First-principles data

At the r2SCAN+D3 level, thallium tetrathiophosphate (Pnma, no. 62) shows a formation energy per atom of -0.52 eV atom⁻¹. At the PBE0 level, indium(I) iodide (Cmcm, no. 63) shows a calculated energy band gap of 2.43 eV. At the r2SCAN+rVV10 level, nickel orthotellurate (R3, no. 146) shows a length of lattice vector a of 5.088 Å and a lattice constant c of 13.703 Å. When it is measured, a = 5.106, c = 13.762 Å (295 K, X-ray powder diffraction). At the PBE0 level, zincblende aluminium phosphide shows an ε<sub>s</sub> of 9.2. Experiment gives AlP (F-43m) a static permittivity of 9.8 (300 K). According to DFT-LDA, hexagonal yttrium indium oxide (P6<sub>3</sub>cm, no. 185) has an ε<sub>s</sub> of 12.6. When it is measured, the static permittivity is 10 (295 K, impedance spectroscopy). According to r2SCAN+rVV10, Li2In2SiSe6 (Cc) has a mean atomic volume of 25.2 Å³/atom. When it is measured, the volume is 25.07 Å³/atom (296 K, diffraction). At the r2SCANh level, 1T-hafnium ditelluride (P-3m1, no. 164) shows a calculated energy band gap of 0.32 eV. According to revTPSS, beryllium sulphate (I-4, no. 82) has a length of lattice vector a of 4.586 Å and a lattice constant c of 6.950 Å. In experiments on it, a = 4.493, c = 6.894 Å (tetragonal). According to DFT-LDA, chromium gallium carbide (P6<sub>3</sub>/mmc, no. 194) has a formation energy per atom of -0.22 eV atom⁻¹. At the B3LYP level, La2 S5 Zr1 (Pnma, no. 62) shows a formation energy per atom of -2.26 eV atom⁻¹. At the r2SCAN+D3 level, AlB2-type VB2 (P6/mmm) shows a formation energy per atom of -0.80 eV atom⁻¹. When VB2 (P6/mmm) is measured, the formation enthalpy is -203.9 kJ/mol (hexagonal). At the r2SCAN+D4 level, C40 niobium disilicide (P6<sub>2</sub>22, no. 180) shows a length of lattice vector a of 4.781 Å and a lattice constant c of 6.566 Å. Experiment gives it a = 4.8, c = 6.6 Å (hexagonal). At the r²SCAN level, Ce1 Cu2 Si2 (I4/mmm, no. 139) shows a mean atomic volume of 16.4 Å³/atom. Experiment gives it a volume of 16.59 Å³/atom (198 K, diffraction). According to G0W0 from r2SCAN, plus r2SCAN's shift by spin-orbit coupling, Ba1 S5 Sn2 (Pccn, no. 56) (on the r2SCAN+rVV10 structure) has a calculated min. direct gap of 2.84 eV. According to CAM-B3LYP, uraninite (urania) (on the r2SCAN+U structure) has a calculated min. direct gap of 6.05 eV. When it is measured, the band gap is 2.0 eV (fluorite). At the HSEsol level, bismoclite (bismuth chloride oxide) (remark: the highest polar mode's) shows a TO phonon wavenumber at the Brillouin zone centre of 504 cm^-1.